DFT results

Cu<sub>7</sub>InO<sub>4</sub> (space group C2/m, no. 12) by PBEsol (remark: doubtful: the gap is so narrow that the bands may be inverted) => electron effective mass m* 0.15 m_0
NaV3Ni2O8 (space group Cm) by r2SCAN => magnetization M 0.14 μB/atom
Zn<sub>3</sub>Cd<sub>4</sub>MgO<sub>8</sub> (space group Pm, no. 6) by PBEsol => volume 13.9 Å³ per atom
Li<sub>4</sub>SrCTe (space group R3m, no. 160) by r²SCANh => calculated bandgap 0.57 eV
Al2PSb (space group P3m1), -1.5% uniaxial strain along [11-20], other dimensions held by r2SCAN => minimum optical phonon frequency ω<sub>min</sub> at the Γ point (imaginary modes negative) 74.57 cm-1
Ga4AlP5 (space group I-4) by PBE+D3 (remark: doubtful) => electron effective mass m* 0.32 m_0
TiZnCO (space group R3m, no. 160), (10-10) in-plane biaxial strain of +1.5% by PBE => lattice constant a 3.397 Å, c-axis length 15.47 Å, crystallographic density D<sub>x</sub> 4.490 g cm⁻³, average nearest-neighbor distance 1.929 Å, shortest O–X distance (X in the first shell) 2.018 Å, longest O–X distance (X = first-shell neighbor) 2.030 Å
Cu3Au-type Pt<sub>3</sub>Mn, 6 GPa by r2SCAN => minimum optical phonon frequency ω<sub>min</sub> at the Γ point (imaginary modes negative) 126.3 cm-1
NaAgClBr (space group R3m) by rSCAN => hole effective mass (harmonic mean over directions) 1.246 m_0
Co<sub>6</sub>MoTi (space group P-6m2, no. 187) by PBE => lattice constant a 5.082 Å, c-axis length 4.086 Å, crystallographic density D<sub>x</sub> 9.037 g cm⁻³, average nearest-neighbor distance 2.469 Å
SnAl<sub>2</sub>BaO<sub>6</sub> (space group R32, no. 155) by MACE-MPA-0 (machine-learned potential) => volume 11.6 Å³ per atom
Zr4TiN5 (space group R-3m) by optB88-vdW => volume 11.6 Å³ per atom
Al<sub>2</sub>GaInP<sub>4</sub> (space group P-42m, no. 111) by PBE => E<sub>f</sub> -0.46 eV atom⁻¹
CdHgZn2S4 (space group P3m1), P3m1 order with 30% unlike pairs by r2SCAN => electron effective mass m* 0.15 m_0
TiHfPb<sub>2</sub>O<sub>6</sub> (space group R3m, no. 160) by r2SCAN => hole effective mass (harmonic mean over directions) 0.672 m_0
MoSi2-type AlCr<sub>2</sub> by r2SCAN => E<sub>f</sub> 0.03 eV atom⁻¹; vs measured: formation enthalpy -32.7 kJ/mol (C11)
Zn3P2 (space group Pn-3m) by SCAN (remark: doubtful: it includes the strain energy of another functional's geometry) => E<sub>f</sub> -0.04 eV atom⁻¹; vs measured: Zn3P2 (P42/nmc): formation enthalpy -173 kJ/mol (give or take 0.022, from black phosphorus, at 298 K, from electromotive forces of galvanic cells)
HgSe (space group P3<sub>2</sub>21, no. 154) by PBE (remark: without LO-TO splitting) => highest Γ-point phonon frequency 220 cm-1; vs measured: HgSe (F-43m): highest zone-centre phonon 133 cm⁻¹ (90 K, Raman scattering)
PbGeSi<sub>2</sub>N<sub>4</sub>O<sub>2</sub> (space group P1, no. 1) by MACE-MPA-0 (machine-learned potential) (remark: without LO-TO splitting) => highest Γ-point phonon frequency 890 cm-1
NiPtRu<sub>2</sub> (space group P4/mmm, no. 123), in the Fe<sub>2</sub>PtNi lattice by RPBE => magnetization M 0.00 μB/atom
ZrBaTe<sub>6</sub> (space group Amm2, no. 38), (001) in-plane biaxial strain of +0.75% by PBE+D3(BJ) => energy relative to the unstrained structure 1.394 meV per atom, average in-plane stress (σ<sub>xx</sub> + σ<sub>yy</sub>)/2 (tensile > 0) 0.873 GPa
Pb2MnMoO6 (space group C2/m) by PBE+U => maximum spin magnetic moment on a single atom 4.590 μB
SnGeO2 (space group P4mm) by mBJ => electron effective mass m* 0.29 m_0
NbLaMg<sub>2</sub>O<sub>6</sub> (space group Fm-3m, no. 225) by r2SCAN => calculated bandgap 0.82 eV